EuGa₄ [#139], ε_biax = +4.5% in the (001) plane by LDA (VWN) → total magnetic moment per atom 1.38 μ_B/atom [experiment: unstrained EuGa4 (I4/mmm): saturation moment per atom = 1.38 μB (single crystal, in a saturating field, saturation magnetization)]
rhombohedral KNbO₃ [#160], -1% axial strain in the [0001] direction by DFT (LDA) → volume per atom 12.3 A^3/atom [experiment: unstrained KNbO3 (P4mm): volume = 12.98 Å³/atom (diffraction)]
GeSiO4 [I-4], -2% biaxial strain in the (001) plane by DFT-PBEsol → calculated VBM–CBM gap 4.57 eV
MoS₂, 2D form, -2.4% in-plane biaxial strain by RPBE → calculated smallest direct gap 1.891 eV
HfZrO₄ [#115] by DFT-PBE → formation energy from the elements -3.47 eV atom⁻¹
Ag₃Co₃Sn₂ [#160], ferromagnetic by TPSS (remark: doubtful: it includes the strain energy of another functional's geometry) → formation energy from the elements 0.18 eV atom⁻¹
ZrS₂ [#29] by DFT-PBEsol → formation energy from the elements -1.55 eV atom⁻¹ [experiment: ZrS2 (hexagonal, P-3m1): formation enthalpy = -1.995 eV/atom (298 K)]
CuZn₃Sn₂ [#25], ε_biax = +1% in the (100) plane by DFT-PBEsol → mean density of states in a window of roughly ±0.2 eV centred on E_F 0.310 states/eV per atom, average of the two in-plane principal stresses (tension taken as positive) 1.342 GPa
GeSi₄C [#156], ε_biax = +1% in the (0001) plane by GFN1-xTB (tight binding) → volume per atom 18.9 A^3/atom
FeCrSiGe [#4] by MACE-MPA-0 (machine-learned potential) → volume per atom 12.5 A^3/atom
HfNbO4 [P-4m2], -1.5% uniaxial strain along [100] by DFT-PBEsol → lattice constant c 5.048 Å, theoretical density 8.855 g/cc, avg. NN distance r_NN 2.042 Å, minimum distance from O to its nearest neighbors 2.023 Å, first-shell O bond distance (max.) 2.577 Å, avg. transverse strain ε_T 0.490 %
WMo₃S₈ [#8], +1.5% axial strain in the [001] direction by PBE+D3(BJ) → static ε_r 13.0
MnNi [#38] by DFT-r2SCAN (remark: doubtful: the average over energy may be far from the value at the Fermi level itself, and can even change the other way) → mean density of states in a window of roughly ±0.4 eV centred on E_F 0.880 states/eV per atom
CsPbClBr₂ [#123], -4.5% axial strain in the [100] direction by PBE+D3(BJ) → electron effective mass 0.20 m₀
B2 RuAl [Pm-3m] by revPBE → formation energy from the elements -0.62 eV atom⁻¹ [experiment: formation enthalpy = -120 kJ/mol]
In₃AlAs₄ [#6] by DFT-r2SCAN → volume per atom 26.9 A^3/atom
Cd₂ZnSeTe₂ [#156], ε_biax = -0.75% in the (0001) plane by PET-OMAD-S (machine-learned potential) → volume per atom 29.8 A^3/atom
W₂Si₃Ge [#38], +2.4% biaxial strain parallel to (001), zero out-of-plane strain by DFT (LDA) → calculated VBM–CBM gap 0.00 eV
In4Ga2P3As3 [Cm] by MACE-MPA-0 (machine-learned potential) → isotropic shear modulus μ (Hill approximation) 27.23 GPa, modulus of elasticity (Hill average) 71.20 GPa, Poisson's ratio (Voigt–Reuss–Hill average) 0.307, hardness (Vickers, empirical estimate) 4.112 GPa, longitudinal wave velocity of the polycrystalline aggregate 4.491 km/s, transverse wave speed c_T in a polycrystalline solid 2.368 km/s
Sr₂ZrTiO₆ [#99] by DFT-PBE → calculated VBM–CBM gap 1.91 eV
Zn₃HgTe₄ [#186] by DFT (LDA) → directional harmonic mean hole mass ⟨1/m_h*⟩⁻¹ 0.152 m₀
CaCNSb [#160], lattice parameters set to CaCNAs values by DFT-PBEsol → avg. NN distance r_NN 1.711 Å, mean radius of the first coordination shell around the antimony site 1.949 Å
K₂SbNbO₆ [#6] by vdW-DF2 → directional harmonic mean hole mass ⟨1/m_h*⟩⁻¹ 1.351 m₀
TiPdAgIn [#216] by DFT-PBE (remark: doubtful: it includes the strain energy of another functional's geometry) → formation energy from the elements -0.18 eV atom⁻¹
VWSi4 [Amm2] by DFT-PBE → volume per atom 13.5 A^3/atom
Ga₃Te₄ [#227] by PET-MAD-S 1.6 (machine-learned potential) → formation energy from the elements -0.24 eV atom⁻¹
hexagonal TiB₂ by DFT-PBEsol → mean density of states in a window of roughly ±0.2 eV centred on E_F 0.135 states/eV per atom
cassiterite (SnO₂), -0.75% axial strain in the [100] direction by DFT-PBE → volume per atom 12.9 A^3/atom [experiment: unstrained SnO2 (P42/mnm): volume = 11.91 Å³/atom (diffraction)]
LaScPb [#139] by DFT-PBEsol → mean density of states in a window of roughly ±0.2 eV centred on E_F 1.550 states/eV per atom, isotropic shear modulus μ (Hill approximation) 22.04 GPa, modulus of elasticity (Hill average) 58.64 GPa, elastic constant C11 82.54 GPa, elastic constant C12 48.80 GPa, elastic constant C13 35.12 GPa
ScInN₂ [#166] by DFT-PBE → directional harmonic mean hole mass ⟨1/m_h*⟩⁻¹ 0.420 m₀, isotropic shear modulus μ (Hill approximation) 100.4 GPa, modulus of elasticity (Hill average) 253.9 GPa, elastic constant C11 355.8 GPa, elastic constant C12 103.6 GPa
Ba₂FeNbO₆ [#123], ε_biax = -1.5% in the (001) plane by PET-OMat-S (machine-learned potential) (remark: not the ground state) → volume per atom 13.8 A^3/atom
Cs₂LiScCl₆ [#166], ε_biax = +3.6% in the (10-10) plane by DFT-PBEsol → strain perpendicular to the (10-10) plane -2.112 %